Calculations on TiTe2 (P63mc) with r²SCAN+D3(BJ) yield a calculated energy band gap of 0.00 eV. Measurements on TiTe2 (P-3m1) find a band gap of 0 eV (metallic, no gap).
Calculations on Cs2TeF4Cl2 (I4/mmm) with AM05 yield an enthalpy of formation of -2.09 eV atom⁻¹.
Calculations on AlInSe2 (Cm) with DFT (PBEsol) (remark: doubtful: it relaxed to a cell whose proportions differ from the given one's by over 8%) yield an incompressibility of 51 GPa.
Calculations on L12 Mn3Ge (+2% biaxial strain parallel to (001)) with PBEsol+DMFT yield a highest long-lived on-site d-electron moment in the paramagnetic (PM) phase of 3.029 μB and a max. instantaneous d moment of 3.329 μB.
With DFT (r2SCAN), we obtain for orthorhombic Na2GeBr4 (Cmmm, No. 65) a volume of 29.5 Å³/atom.
With PET-OMAD-S (machine-learned potential), we obtain for orthorhombic Cs2MgI3Cl (Immm, No. 71) an enthalpy of formation of -1.62 eV atom⁻¹.
With DFT (r2SCAN), we obtain for orthorhombic Al3PAs2 (Imm2, No. 44) (remark: without LO-TO splitting) a highest optical phonon frequency at Γ of 423 cm^-1.
With DFT (r2SCAN), we obtain for Ba3Lu4O9 (R3) (+2.4% biaxial strain in the (10-10) plane) a ⟨σ_∥⟩ (tension positive) of 5.180 GPa.
Calculations on Zr3In (P63/mmc) with PET-OMAD-S (machine-learned potential) yield a lowest optical phonon frequency at Γ (imaginary shown as negative) of 85.57 cm^-1.
Calculations on orthorhombic CsRbAuBi (Ama2, No. 40) (in the unit cell of CsKAuBi) with DFT (r2SCAN) (remark: doubtful) yield a total (electronic + ionic) dielectric constant of 11.8.
Calculations on VSTe (P3m1) with rVV10 yield a lowest optical phonon frequency at Γ (imaginary shown as negative) of 19.19 cm^-1.
With hybrid DFT (HSE06), we obtain for tetragonal Ti2VCu (P42/mmc, No. 131) a volume of 14.4 Å³/atom.
Calculations on hexagonal SrZnAg (P-6m2, No. 187) (in the unit cell of SrAuAg) with rSCAN (remark: doubtful) yield a Fermi velocity averaged over the Fermi surface of 5.886 10⁵ m/s.
Calculations on tetragonal Mg4RhCu (P4/mmm, No. 123) with r²SCAN+SOC yield a volume of 17.1 Å³/atom.
With PET-OMat-S (machine-learned potential), we obtain for Zr5Ta (P-62m) a volume of 22.4 Å³/atom.
Calculations on Ga2NSb (Pmc21) (+2.4% uniaxial strain along [100]) with DFT (r2SCAN) yield a largest Sb–ligand distance in the first coordination shell of 2.680 Å and an average lateral strain of -0.662 %.